At the BLYP level, CdI2-type TiCl2 in P-3m1 (remark: it relaxed far from the starting structure) shows a volume of 44.2 Å^3/atom.

According to DFT-HSE06, BiVO<sub>2</sub>(SeO<sub>3</sub>)<sub>2</sub> in P2<sub>1</sub>/c (remark: it relaxed far from the starting structure) has a theoretical min. direct gap of 4.03 eV.

According to vdW-DF3-opt2, perovskite potassium magnesium trifluoride in Pm-3m (remark: without LO-TO splitting) has a highest Γ-point phonon frequency of 468 cm⁻¹. Experiment gives it a highest zone-centre phonon of 456.7 cm⁻¹ (single crystal, infrared reflectivity at room temperature).

According to DFT-r2SCAN, L12 LuPt3 in Pm-3m has a cell length a of 4.056 Å. Experiment gives LuPt3 (Pm-3m) a = 4.027 Å (diffraction).

At the BEEF-vdW level, calcite-type magnesium carbonate shows a cell length a of 4.700 Å and a length of lattice vector c of 15.315 Å. In the lab, it shows a = 4.663, c = 15.015 Å (magnesite).

At the DFT-HSE06 level, zinc indium telluride in I-4 (after r2SCAN+rVV10 structural relaxation) shows a theoretical E<sub>g</sub> of 1.73 eV. When it is measured, the band gap is 1.4 eV (indirect, photoconductivity).

At the OFR2 level, β-beryllium diiodide shows a cell length a of 12.231 Å and a length of lattice vector c of 21.233 Å. In the lab, it shows a = 12.19, c = 21.325 Å (diffraction).

At the r2SCAN+rVV10, corrected for spin-orbit coupling level, calomel (dimercury dichloride) shows a theoretical E<sub>g</sub> of 2.67 eV. As measured, it has a band gap of 3.5 eV.

At the r2SCAN with spin-orbit coupling level, rocksalt rubidium chloride (after r2SCAN+rVV10 structural relaxation) shows a theoretical E<sub>g</sub> of 5.61 eV. As measured, it has a band gap of 8.3 eV.

At the revPBE+D3 level, pyrochlore KOs<sub>2</sub>O<sub>6</sub> shows an Os spin moment of 0.00 μB.

At the DFT (LDA) level, C16 Zr<sub>2</sub>Ni shows a cell length a of 6.368 Å and a length of lattice vector c of 5.076 Å. When it is measured, a = 6.487, c = 5.266 Å (diffraction).

At the AM05 level, uvarovite garnet Ca<sub>3</sub>Cr<sub>2</sub>Si<sub>3</sub>O<sub>12</sub> shows a second-order elastic constant C<sub>33</sub> of 286 GPa, a second-order elastic constant C<sub>44</sub> of 78.9 GPa and a second-order elastic constant C<sub>66</sub> of 78.9 GPa. As measured, it has a C44 of 84 GPa (uvarovite, garnet, single crystal, 298 K).

At the r2SCAN+D3 level, Ag5IO6 in R-3c shows a ΔH<sub>f</sub> of -0.28 eV per atom.

At the PBE0 level, titanium(II) bromide in P-3m1 shows a cell length a of 3.892 Å and a length of lattice vector c of 7.130 Å. As measured, it has a = 3.629, c = 6.492 Å (CdI2 type).

At the rev-vdW-DF2 level, Mn5Si3-type Zr<sub>5</sub>Si<sub>3</sub> shows a speed of sound for longitudinal waves of 6.45 km s⁻¹, a transverse sound velocity v<sub>t</sub> of 3.78 km s⁻¹ and a θ<sub>Debye</sub> of 466 K. In experiments on Zr5Si3 (P63/mcm), the Debye temperature is 434 K (calorimetric, low-temperature specific heat).

At the SCAN level, CrSb2 in Pnnm shows a cell length a of 6.034 Å, a lattice constant b of 6.902 Å and a length of lattice vector c of 3.305 Å. Experimentally, it has a = 6.028, b = 6.874, c = 3.272 Å (powder, on the paper's own axes).

At the RPBE level, NbS2Cl2 in C2/m (remark: it relaxed far from the starting structure) shows a theoretical min. direct gap of 1.62 eV.

At the revPBE+D3 level, orthorhombic calcium dichloride in Pnnm shows a volume of 27.3 Å^3/atom. In experiments on CaCl2 (Pnnm), the volume is 28.09 Å³/atom (diffraction).

According to PET-OMat (a learned potential that was trained on PBE), at its own relaxed structure and not DFT's, CrB-type yttrium monosilicide in Cmcm has a volume of 21.7 Å^3/atom.

According to revPBE, BaMn2As2 in I4/mmm has a speed of sound for longitudinal waves of 3.76 km s⁻¹, a transverse sound velocity v<sub>t</sub> of 2.19 km s⁻¹ and a θ<sub>Debye</sub> of 251 K. In the lab, it shows a Debye temperature of 246 K (tetragonal ThCr2Si2-type, calorimetric, low-temperature heat capacity).

At the PBE+D3 level, defect pyrochlore silver metaantimonate shows a ΔH<sub>f</sub> of -0.98 eV per atom.

According to HSE06+D3, RbAuCl4 in C2/c has a volume of 28.2 Å^3/atom. As measured, it has a volume of 29.33 Å³/atom (diffraction).

At the rVV10 level, beta-sodium tetrahydroborate in P4<sub>2</sub>/nmc shows a ΔH<sub>f</sub> of -0.38 eV per atom. As measured, NaBH4 (Fm-3m) has a formation enthalpy of -191 kJ/mol, or -0.33 eV/atom.

At the LAK level, kagome-staircase nickel orthovanadate shows a theoretical min. direct gap of 2.46 eV. In the lab, it shows a band gap of 2.35 eV (Kagome staircase, commensurate antiferromagnetic state, single crystal, 1.6 K, optical absorption).